{"compound": "AlB2N3", "space_group": "Imm2", "system": "at 2 GPa", "method": "r2SCAN", "lattice constant a [Å]": 2.718, "lattice constant b [Å]": 8.160, "lattice constant c [Å]": 3.906, "density [g/cm³]": 3.474, "mean distance to the nearest neighbour [Å]": 1.612, "shortest distance from B to its first shell of neighbours [Å]": 1.569}
{"compound": "ZrSn3S5Se3", "space_group": "R3m", "method": "HSE06", "lattice constant a [Å]": 7.491, "lattice constant c [Å]": 18.54, "density [g/cm³]": 4.670, "mean distance to the nearest neighbour [Å]": 2.588}
{"compound": "tetragonal LaVO4", "method": "r2SCAN", "lattice constant a [Å]": 7.467, "lattice constant c [Å]": 6.543, "density [g/cm³]": 4.621, "mean distance to the nearest neighbour [Å]": 1.838, "shortest distance from La to its first shell of neighbours [Å]": 2.474, "longest distance from La to its first shell of neighbours [Å]": 2.553, "experiment": "a = 7.457, c = 6.548 Å (powder)"}
{"compound": "MgZnO2", "space_group": "P4/mmm", "system": "at 15 GPa", "method": "r2SCAN", "lattice constant a [Å]": 2.929, "lattice constant c [Å]": 4.138, "density [g/cm³]": 5.692, "mean distance to the nearest neighbour [Å]": 2.069, "shortest distance from Mg to its first shell of neighbours [Å]": 2.069, "longest distance from Mg to its first shell of neighbours [Å]": 2.071}
{"compound": "Ti6HfNb2In3", "space_group": "Cmmm", "system": "(001) in-plane biaxial strain of -2.4%", "method": "r2SCAN", "lattice constant a [Å]": 4.666, "lattice constant b [Å]": 13.95, "lattice constant c [Å]": 6.768, "density [g/cm³]": 7.509, "mean distance to the nearest neighbour [Å]": 2.823, "shortest distance from Ti to its first shell of neighbours [Å]": 2.782}
{"compound": "Bi3SbS4Br4", "space_group": "P1", "method": "r²SCAN+D3(BJ)", "lattice constant a [Å]": 6.364, "lattice constant b [Å]": 7.317, "lattice constant c [Å]": 7.979, "density [g/cm³]": 5.936, "mean distance to the nearest neighbour [Å]": 2.710, "shortest distance from Sb to its first shell of neighbours [Å]": 2.474}
{"compound": "Na4OCl2", "space_group": "I4/mmm", "method": "PBEsol", "lattice constant a [Å]": 4.421, "lattice constant c [Å]": 14.17, "density [g/cm³]": 2.144, "mean distance to the nearest neighbour [Å]": 2.367}
{"compound": "wurtzite H4NF", "method": "HSE06", "lattice constant a [Å]": 4.418, "lattice constant c [Å]": 7.168, "density [g/cm³]": 1.015, "mean distance to the nearest neighbour [Å]": 1.143, "shortest distance from N to its first shell of neighbours [Å]": 1.040, "longest distance from N to its first shell of neighbours [Å]": 1.041, "experiment": "a = 4.44 Å (hP4), density = 1.01 g/cm³ (solid)"}
{"compound": "Cu2GaAlO4", "space_group": "P-3m1", "system": "at 4 GPa", "method": "r2SCAN", "lattice constant a [Å]": 2.881, "lattice constant c [Å]": 11.36, "density [g/cm³]": 5.852, "mean distance to the nearest neighbour [Å]": 1.871, "shortest distance from O to its first shell of neighbours [Å]": 1.848, "longest distance from O to its first shell of neighbours [Å]": 1.960}
{"compound": "YPd4Ag", "space_group": "F-43m", "method": "r2SCAN", "lattice constant a [Å]": 7.485, "density [g/cm³]": 9.860, "mean distance to the nearest neighbour [Å]": 2.793}
{"compound": "GeS2", "space_group": "P3121", "system": "+0.75% biaxial strain in the (0001) plane", "method": "HSE06", "lattice constant a [Å]": 5.958, "lattice constant c [Å]": 6.995, "density [g/cm³]": 3.168, "mean distance to the nearest neighbour [Å]": 2.228, "shortest distance from Ge to its first shell of neighbours [Å]": 2.228, "longest distance from Ge to its first shell of neighbours [Å]": 2.242, "experiment": "unstrained GeS2 (orthorhombic, Fdd2): density = 3.01 g/cm³"}
{"compound": "Mg2GaSi", "space_group": "Amm2", "system": "under uniaxial strain of -0.75% in the [100] direction", "method": "r2SCAN", "lattice constant a [Å]": 3.886, "lattice constant b [Å]": 4.111, "lattice constant c [Å]": 9.556, "density [g/cm³]": 3.186, "mean distance to the nearest neighbour [Å]": 2.579, "shortest distance from Ga to its first shell of neighbours [Å]": 2.456}